First-principles data

DFT-PBE gives wurtzite InN (space group P63mc) (+0.75% biaxial strain in the (0001) plane) a cell volume per atom of 16.2 Å3/atom. As measured, unstrained InN (P63mc) has a volume of 15.39 Å³/atom (diffraction).
PBE+D3(BJ) gives NbPtS4 (space group P2/m) a density of states at the Fermi energy of 0.668 states/eV per atom.
GFN1-xTB (tight binding) predicts that delta′-Ti₂N (biaxially strained by +3% in the (001) plane, cell otherwise fixed) has a ΔE vs. the undeformed cell of 29.11 meV atom⁻¹ and an average in-plane normal stress (+ tensile, − compressive) of 11.23 GPa.
DFT-PBE predicts that ordered Zr₀.₅Ti₀.₅Si₂ (space group F222) has a D(E) averaged from about 0.2 eV below to about 0.2 eV above E_F of 0.358 states/eV per atom.
MACE-MPA-0 (machine-learned potential) predicts that ordered Sn₀.₅Ge₀.₅O (space group P4/nmm) (remark: doubtful: it includes the strain energy of another functional's geometry) has an E_f of -1.24 eV/atom.
DFT-PBE predicts that PbZrO₂Se (space group P4/mmm) (at 10 gigapascals) (remark: doubtful: the cell may not be fully relaxed) has an electron effective mass m* of 0.12 m0.
MACE-MPA-0+D3(BJ) (machine-learned potential) gives Te-I (uniaxial strain ∥ [112̄0]: +1.5%, transverse dimensions constant) (remark: doubtful: it relaxed to a cell whose proportions differ from the given one's by over 8%) a ΔE vs. the undeformed cell of 1.273 meV atom⁻¹ and a uniaxial stress (+ tensile, − compressive) of 0.865 GPa.
PBE+D3(BJ) predicts that γ-Si3N4 (space group Fd-3m) (remark: doubtful: it includes the strain energy of another functional's geometry) has an E_f of -1.29 eV/atom. Experiment gives it a formation enthalpy of -776 kJ/mol (powder, oxide melt drop solution calorimetry).
GFN1-xTB (tight binding) predicts that ordered AlP₀.₈₇₅As₀.₁₂₅ (space group Cm) has a Voigt–Reuss–Hill shear modulus of 24.42 GPa, a Young's modulus E in the Hill approximation of 63.25 GPa, a ν_VRH of 0.295, a hardness (Vickers, empirical estimate) of 3.688 GPa, a polycrystalline longitudinal elastic wave velocity v_l of 6.021 km/s and a transverse acoustic velocity v_T in polycrystalline form of 3.248 km/s.
DFT (LDA) gives CuGaBr4 (space group C2/m) (+0.5% uniaxial strain along [010]) a cell volume per atom of 22.6 Å3/atom.
DFT-PBEsol predicts that PbSnTi₂O₆ (space group P4/mmm) has a cell volume per atom of 12.0 Å3/atom.
GLLB-SC gives NaAlTe2 (space group I4/mcm) (-1.5% biaxial strain in the (001) plane, other dimensions held) (remark: doubtful) a hole effective mass (harmonic mean over directions) of 0.505 m0.
HSE06@PBE gives Y₂InN₃ (space group P3̄m1) (uniaxially strained by -2% along [0001]) a theoretical electronic band gap of 1.80 eV.
DFT-r2SCAN predicts that SrGa₂H₂ (space group P3̄m1) (remark: doubtful) has a nearest-neighbor distance averaged over all atoms of 1.858 Å.
DFT (LDA) predicts that Ca2PBr (space group P-6m2) has a bulk modulus of 40 GPa.
DFT-HSE06 gives ScGa2Al2N5 (space group C2/m) a theoretical electronic band gap of 3.44 eV.